{"formula": "Mg4CdO5(010)", "sg": "Immm", "case": "6.5 Å thick layer", "xc": "PBEsol", "surface energy per unit area [J/m2]": 0.82}
{"formula": "half-Heusler LuNiSb", "sg": "F-43m", "case": "(110) surface, 4.4 Å film", "xc": "optB88-vdW", "electron affinity [eV]": 3.44}
{"formula": "SnSb2Te4", "sg": "R-3m", "case": "isolated sheet, 2L", "xc": "r²SCAN+rVV10", "ionization energy [eV]": 4.73}
{"formula": "VSi2", "case": "(0001) film, about 8 Å thick, with Nb for the outermost V", "xc": "revPBE", "DOS within ~0.2 eV of EF [states/eV per atom]": 0.746}
{"formula": "CsKTeCl6", "sg": "F-43m", "xc": "revPBE+D3", "hole conductivity effective mass (directional harmonic mean) [m_e]": 2.295, "Voigt–Reuss–Hill shear modulus [GPa]": 10.07, "VRH Young's modulus [GPa]": 25.61, "frequency of the highest optical mode at Γ in the computed cell [cm-1]": 282.2}
{"formula": "CdZnSSe", "sg": "P3m1", "case": "neutral Cd-on-S antisite (Cd_{S}), 36-atom supercell, elemental reference states", "xc": "MACE-MPA-0 (machine-learned potential)", "energy of formation [eV]": 2.83}
{"formula": "GaSb (gallium antimonide)", "xc": "PBE", "Voigt–Reuss–Hill shear modulus [GPa]": 28.82, "VRH Young's modulus [GPa]": 71.29, "C11 [GPa]": 72.92, "C12 [GPa]": 31.27, "C44 [GPa]": 35.83, "polycrystalline P-wave velocity [km/s]": 3.972, "lab value": "shear modulus = 34.2 GPa (isotropic average of measured elastic constants), Young's modulus = 85 GPa (polycrystal, 298 K), C11 = 88.4 GPa (cubic, single crystal), C12 = 41.2 GPa (single crystal, 298 K, adiabatic), C44 = 43.22 GPa (cubic), longitudinal speed of sound = 4.3 km/s"}
{"formula": "GaS (gallium(II) sulfide)", "sg": "R3m", "case": "isolated sheet, 2L", "xc": "PBE+D3", "calculated minimum vertical band gap [eV]": 2.167, "lab value": "bulk GaS (P63/mmc): smallest direct gap = 2.79 eV (powder, diffuse reflectance)"}
{"formula": "LiNbO3 (LN)", "sg": "C2/c", "xc": "r2SCAN", "ε(0)": 20.2, "lab value": "LiNbO3 (R3c): static permittivity = 28 (single crystal, along polar axis)"}
{"formula": "cubic indium(III) nitride", "case": "Fe substituting for In (Fe_{In}), substitution level 1/16", "xc": "PBEsol", "cell parameter a [Å]": 4.947, "avg. dopant–NN distance (4 neighbors) [Å]": 1.968, "relative change in mean atomic volume [%]": -1.841}
{"formula": "InGa2Al3As6", "sg": "P1", "case": "neutral O interstitial (O_{i}), 24 atoms/cell", "xc": "WC", "calculated width of the largest electronic gap close to EF [eV]": 0.640, "calculated energy separation between the highest filled and lowest empty states [eV]": 0.640}
{"formula": "ZrTiSi2", "sg": "Pmc2_1", "xc": "LDA", "remark": "doubtful: it includes the strain energy of another functional's geometry", "ΔEf [eV per atom]": -0.89}
{"formula": "AlBNAs", "sg": "R3m", "case": "(11-20) surface, 4.9 Å film", "xc": "HSE06@PBE", "remark": "doubtful: the step to a band edge, which was taken from another method's bands, may not hold here", "ionization energy [eV]": 5.34}
{"formula": "Al5PAs3Sb", "sg": "R3m", "xc": "PBE", "calculated band gap [eV]": 0.40}
{"formula": "InScN2", "sg": "P4/mmm", "case": "Ti substituting for Sc (Ti_{Sc}), substitution level 1/8", "xc": "PBEsol", "cell parameter a [Å]": 3.209, "unit cell dimension c [Å]": 4.593, "avg. dopant–NN distance (6 neighbors) [Å]": 2.195, "relative change in mean atomic volume [%]": -0.980}
{"formula": "Si3N4", "case": "(0001) film, about 7 Å thick, with As for the outermost N", "xc": "HSE06@PBE", "calculated minimum vertical band gap [eV]": 2.007}